{"compound": "intermetallic MgCu2Zn10", "space_group": "P-1", "system": "platinum-for-copper substitution (Pt_Cu) (site 2 of 2), sublattice concentration 1/4", "method": "BEEF-vdW", "electronic DOS in a window of about ±0.4 eV centered on the Fermi energy [states/eV per atom]": 0.273}
{"compound": "W3SeS4Te", "space_group": "Cm", "method": "vdW-DF", "remark": "doubtful: it includes the strain energy of another functional's geometry", "excess enthalpy over a mechanical mixture of Cm W3Se5Te and Cm W3S5Te [meV/atom]": -6.893}
{"compound": "scandium iodide ScI3", "space_group": "R-3", "system": "free-standing 2D crystal, 1 monolayer", "method": "r²SCAN+D3(BJ)", "E_vac − E_CBM [eV]": 4.05}
{"compound": "strontium thallium tin chloride SrTl2SnCl6", "space_group": "R3", "system": "selenium-for-chlorine substitution (Se_Cl) (site 2 of 2), sublattice concentration 1/18", "method": "GGA-PBEsol", "energy of substitution [eV]": 2.45}
{"compound": "NaScPb2O6", "space_group": "R3", "system": "neutral Pb vacancy (site 1 of 2), 30-atom cell", "method": "r²SCAN", "calculated widest band gap in the vicinity of the Fermi level [eV]": 0.751, "calculated occupied-unoccupied gap [eV]": 0.000}
{"compound": "intermetallic MoCuAl4", "space_group": "P4/mmm", "system": "vanadium-for-molybdenum substitution, sublattice concentration 1/4", "method": "GGA-PBEsol", "energy of substitution [eV]": 0.11}
{"compound": "TaSn4S7Se3", "space_group": "P3m1", "system": "neutral S interstitial, 45-atom cell, from the pure elements", "method": "r²SCAN+D3(BJ)-ATM", "formation energy [eV]": 1.49}
{"compound": "Hf4Rh3Zn", "space_group": "I4/mmm", "system": "(100) surface, 6.9 Å film", "method": "r²SCAN", "remark": "doubtful: the cells may differ in a second way, such as a distortion that only some of them made, so their differences needn't come from the stated change", "film thickness measured between the outermost atomic centers [angstrom]": 5.494}
{"compound": "scandium titanium bismuth antimonide Sc2Ti2BiSb", "space_group": "I4mm", "system": "neutral antimony vacancy (V_Sb), 30-site supercell", "method": "HSE", "electronic DOS in a window of about ±0.4 eV centered on the Fermi energy [states/eV per atom]": 0.865}
{"compound": "magnesium carbide MgC2", "space_group": "C2/m", "method": "GGA-PBEsol", "electron band mass [m₀]": 0.45}
{"compound": "GaP", "space_group": "P42/mnm", "experiment": "GaP (cubic (Td)): band gap 2.35 eV (single crystal, indirect)", "method": "evGW0@PBEsol", "calculated band gap [eV]": 1.89}
{"compound": "HfTaCN", "space_group": "P3m1", "system": "(11-20) surface, 6.2 Å film", "method": "r²SCAN", "surface energy per unit area [J m-2]": 3.18}
{"compound": "intermetallic Fr12Ga17Sn", "space_group": "Cm", "method": "r²SCAN", "calculated occupied-unoccupied gap [eV]": 0.000}
{"compound": "intermetallic Nb7Ir6", "space_group": "R-3m", "system": "neutral nitrogen interstitial (N_i), 52-site supercell", "method": "r²SCAN", "maximum change in position of a host atom [angstrom]": 0.187}
{"compound": "lambda-MnO2", "experiment": "MnO2 (rutile, P42/mnm): ordered moment 2.34 μB (for Mn, neutron scattering)", "method": "LDA", "remark": "not the ground state", "largest atomic spin magnetic moment [μ_B]": 2.979}
{"compound": "PdAuAl4", "space_group": "P4/mmm", "system": "(101) surface, 10.3 Å film", "method": "GGA-PBEsol", "electronic DOS in a window of about ±0.2 eV centered on the Fermi energy [states/eV per atom]": 0.391}